1. Zn2HgAsI3 [#6]: BEEF-vdW directional harmonic mean hole mass ⟨1/mh*⟩⁻¹ 0.293 m_0
2. ScZrRhCu [F-43m]: LDA+SOC density of states within about 0.2 eV of the Fermi energy 0.778 states/eV per atom, average band velocity magnitude at EF 3.739 10⁵ m/s
3. CrZnAl2 [I-4m2]: DFT-PBEsol density of states within about 0.2 eV of the Fermi energy 0.267 states/eV per atom, average band velocity magnitude at EF 1.669 10⁵ m/s, G_VRH 90.09 GPa, Hill-averaged Young's modulus 221.9 GPa, second-order elastic constant C11 213.1 GPa, second-order elastic constant C12 138.4 GPa
4. Sn2Cd2SeTe3 [#6]: SevenNet-0 (machine-learned potential) Debye temperature from elastic constants 103.2 K
5. w-BN [P63mc], +1.12% shear strain between [1-100] and [11-20]: DFT-r2SCAN strain energy 0.971 meV atom⁻¹, shearing stress (τ) 4.713 GPa
6. TiPtAu [#129]: MACE-MPA-0 (machine-learned potential) B0 178 GPa
7. KNaTl2I4 [#10], ε_[100] = +3%, uniaxial: DFT-r2SCAN frequency of the lowest Γ-point optical mode (negative values denote imaginary frequencies) 22.28 cm⁻¹, mean electronic dielectric constant ε∞ 3.849, mean long-wavelength refractive index 1.962
8. Ge5SSe2Te2 [R3m]: DFT (LDA) formation energy -0.17 eV/atom
9. alpha-GaN, (10-10)-plane biaxial strain: +1%: GFN1-xTB (tight binding) mean atomic volume 13.1 Å³/atom; vs expt.: unstrained GaN (P63mc): volume = 11.52 Å³/atom (diffraction)
10. BaIrGeO6 [#149]: DFT-r2SCAN (remark: not the ground state) theoretical band gap 0.00 eV
11. Al3BP3N [Pmm2]: DFT-r2SCAN average electron effective mass 0.64 m_0
12. Cs2AuAs [Cmcm], -1.5% biaxial strain in the (001) plane: DFT-PBEsol (remark: doubtful) static dielectric constant ε0 15.3